Task: estimate the LDA result for KBC in #187 (remark: doubtful: the smearing may have much effect on the result; without LO-TO splitting).
Answer: maximum zone-center phonon frequency (no LO-TO splitting) 951 cm^-1

Task: estimate the MS2 result for CaNi₂Si₂N in #139.
Answer: computed VBM–CBM gap 0.00 eV

Q: What does PBEsol give for SrCu2GeS3Se in P1?
A: The mean atomic volume is 21.0 Å^3/atom.

Task: estimate the HSE06 result for NbTi₅C₆ in #164.
Answer: mean density of states in a window of roughly ±0.4 eV centred on EF 0.158 states/eV per atom

Task: estimate the OFR2 result for TiCoIrAl in Pmmm.
Answer: total magnetic moment per atom 0.25 Bohr magnetons per atom

Q: What does r2SCAN give for CaIn₂PbI₃Br₃ in #1?
A: The mass density is 4.465 g cm⁻³, the average distance from each atom to its closest neighbor is 3.045 Å, the unit-cell edge length a is 7.891 Å, the unit-cell parameter b is 8.278 Å, the lattice parameter c is 8.348 Å and the Br–neighbour distance averaged over the 4 closest atoms is 3.192 Å.

Q: What does r2SCAN give for AlPbP in #160?
A: The computed VBM–CBM gap is 0.00 eV.

Task: estimate the vdW-DF2 result for RbBrCl₂ in #166.
Answer: mean atomic volume 31.9 Å^3/atom

Q: What does rVV10 give for TbSBr in #59 (remark: not the ground state)?
A: The mass density is 5.085 g cm⁻³, the average distance from each atom to its closest neighbor is 2.782 Å, the unit-cell edge length a is 4.129 Å, the unit-cell parameter b is 5.412 Å, the lattice parameter c is 7.918 Å and the mean Tb-site bond distance (CN = 6) is 2.792 Å.
When TbSBr (monoclinic, P21/c) is measured, the density is 5.79 g/cm³ (X-ray density).

Q: What does PBEsol give for C16 Zr₂Ni (+0.75% uniaxial strain parallel to [110])?
A: The mean atomic volume is 17.7 Å^3/atom.
Experimentally, unstrained Zr2Ni (I4/mcm) has a volume of 18.32 Å³/atom (diffraction).

Task: estimate the PBEsol result for RbCsGaF₅ in #47.
Answer: E_f -2.82 eV per atom

Q: What does r²SCAN+rVV10 give for ScTiNO₂ in #24?
A: The electron effective mass m* is 0.72 mₑ.

Task: estimate the HSEsol result for Nb₂Ni in #69.
Answer: min. optical phonon freq. at Γ (imag. as negative) 135.4 cm^-1

Task: estimate the PBEsol result for MnAlGe in #62.
Answer: mean atomic volume 12.8 Å^3/atom
In experiments on MnAlGe (P4/nmm), the volume is 15.15 Å³/atom (diffraction).

Q: What does HSE06 give for InBr2I in P63/mmc?
A: The mean atomic volume is 50.3 Å^3/atom.

Q: What does PET-MAD-S 1.6+D3(BJ) (machine-learned potential) give for Al₃B₂As₅ in #44 (biaxially strained by -3% in the (100) plane) (remark: without LO-TO splitting)?
A: The maximum zone-center phonon frequency (no LO-TO splitting) is 658 cm^-1.